[r²SCAN] Ba2OTe (space group P4/nmm), sheared by +1.5% between the [001] and [100] axes (remark: without LO-TO splitting): highest zone-center phonon frequency = 372 cm⁻¹
[r²SCAN] TeO2 (space group C2), +3% biaxial strain in the (100) plane, other dimensions held (remark: without LO-TO splitting): highest zone-center phonon frequency = 780 cm⁻¹ [experiment: unstrained TeO2 (P43212): highest zone-centre phonon 786 cm⁻¹ (single crystal, 85 K, Raman scattering)]